DFT results

1. CaMg3O4 in Pm-3m: r2SCAN net magnetic moment μ 0.00 μB/atom
2. lanthanum palladium antimonide La2Pd6Sb in R-3m, #166: r2SCAN computed energy gap 0.00 eV
3. ilmenite-type ZnSnO3 in R-3, #148: HSE06 computed minimum direct band gap 3.50 eV, calculated density 6.75 g cm⁻³, ΔE vs. competing phases 60 meV/atom [measured: optical gap = 3.7 eV (at an unstated temperature, by optical absorption)]
4. Cs3HgI5 in Pbca: r²SCAN+rVV10 frequency of the lowest-lying optic mode at the zone centre 14 cm-1, highest zone-centre vibrational frequency including the LO shift 144 cm-1
5. Sc11Rh4In9 intermetallic in Cmmm, #65: r²SCAN+rVV10 (remark: the magnetic order is undecided) net magnetic moment μ 0.04 μB/atom
6. barium bismuth oxide Ba4Bi2O in I4mm, #107: r2SCAN r2SCAN phonon thermal conductivity in the a direction at room temperature from Boltzmann transport theory 1.47 W/mK, κL along b at room temperature (r2SCAN, phonon BTE) 1.47 W/mK, phonon thermal conductivity along the c axis at room temperature from r2SCAN Boltzmann transport calculations 0.71 W/mK, Λ50 at room temperature (phonon BTE, r2SCAN) 14.0 nm, r2SCAN-BTE orientationally averaged lattice thermal conductivity at room temperature in the isotopically pure limit 1.22 W/mK, four-phonon (4ph) share of scattering among the phonons responsible for heat transport at room temperature from the Peierls–Boltzmann equation in r2SCAN 14.0 %
7. zinc indium aluminum telluride ZnInAlTe4 in P2/m, #10: HSE06 computed energy gap 1.11 eV
8. Al2CS in I-42d, #122: MPB, on r²SCAN with the gap of HSE06 smallest centre-to-centre separation of a waveguide pair at λ = 1550 nm 1688 nm
9. Ni2V4O9 in Cc, gap: HSE06, wavelength: 325, period: 89, width: 27, height: 134: Meep, on r²SCAN+U with the gap of HSE06 wire-grid polarisation extinction ratio for 325 nm light 3.9 dB, pass-axis transmittance of the wire grid at 325 nm 88 %
10. copper cadmium tin sulfide Cu2CdSn3S8 in R-3m, #166: r2SCAN Debye velocity vD 2.47 km s⁻¹, maximum sound velocity over all directions 5.62 km s⁻¹, minimum sound velocity over all directions 1.66 km s⁻¹, characteristic acoustic impedance of the polycrystalline material 20.2 MRayl, amorphous limit of the lattice thermal conductivity at room temperature from the Cahill model 0.61 W/mK
11. platinum tin germanide Pt7SnGe2 in I4/mmm, #139: r2SCAN minimum Grüneisen parameter of zone-center modes above 50 cm⁻¹ 2.10, mode Grüneisen parameter of the highest-frequency zone-center phonon 2.10, pressure coefficient of the highest zone-center phonon frequency 2.60 cm⁻¹ per GPa, maximum phonon frequency ω_max at the Gamma point (no NAC) 257 cm-1, pressure coefficient of the highest-frequency Raman mode 2.60 cm⁻¹ per GPa, bulk modulus under hydrostatic pressure 208 GPa
12. Sr4Pd5Zn3 intermetallic in Pm, #6: r2SCAN net magnetic moment μ 0.00 μB/atom
13. Mg3Ag5 in Cmmm: r2SCAN calculated density 7.19 g cm⁻³, ΔE vs. competing phases 17 meV/atom, cohesive energy (E_coh) 2.59 eV per atom, density of states at the Fermi energy 0.29 per eV per atom
14. MgZnSi2P4 in I-4, #82: r2SCAN highest principal lattice thermal conductivity (LTC) at room temperature from an r2SCAN phonon BTE calculation 19.52 W/mK
15. iron cobalt silicide Fe8Co2Si in C2/m, #12, (401) facet: r2SCAN γ_surf 2.43 J m-2
16. Ga3PSe3 in Pmn2_1, #31: r2SCAN calculated density 4.77 g cm⁻³, ΔE vs. competing phases 6 meV/atom, cohesive energy (E_coh) 3.43 eV per atom
17. CuFe2Ti3(PO4)6 in P1: r²SCAN+U (remark: the magnetic order is undecided) net magnetic moment μ 0.19 μB/atom
18. Sc5ZrCo4 in P4/mmm: r2SCAN bulk elastic modulus 89 GPa
19. lanthanum zirconium nitride La5Zr3N8 in R-3m, #166: r2SCAN shear elastic modulus 100 GPa, Young's modulus 252 GPa
20. strontium phosphide Sr3P2 in I-42d, #122, temperature: 600, bands: hse06, doping: 20: Boltzmann transport at a constant relaxation time (r²SCAN's bands fitted to HSE06's, with spin-orbit coupling) p-type Seebeck coefficient S (CRTA, p = 10²⁰ cm⁻³, T = 600 K) 225 μV/K, hole conductivity effective mass m*c (p = 10²⁰ cm⁻³, T = 600 K) 1.36 m_e, complexity factor (p-type, 10²⁰ carriers/cm³, 600 K) 0.9, peak thermoelectric power factor (PF) for holes at 600 K with a constant relaxation time of 10 fs 11.1 μW/(cm K²), peak thermoelectric power factor (PF) for holes along the most favourable axis at 600 K with a constant relaxation time of 10 fs 15.2 μW/(cm K²), thermoelectric power factor (PF) anisotropy ratio, best/worst axis, with hole doping optimised for the best axis (T = 600 K) 4.9
21. SrBe3O4 in P-62c: HSE06 computed minimum direct band gap 5.73 eV
22. YRuGa2 intermetallic in Pnma, #62: r2SCAN ΔHf -0.63 eV per atom
23. Na2Er(CO3)(PO4) in P2_1/m, #11: PBE0 electronic dielectric constant 2.32, frequency of the lowest-lying optic mode at the zone centre 35 cm-1, highest zone-centre vibrational frequency including the LO shift 1738 cm-1
24. Ga2GeSe in I-42d, #122: HSEsol atomic volume 23.2 Å³/atom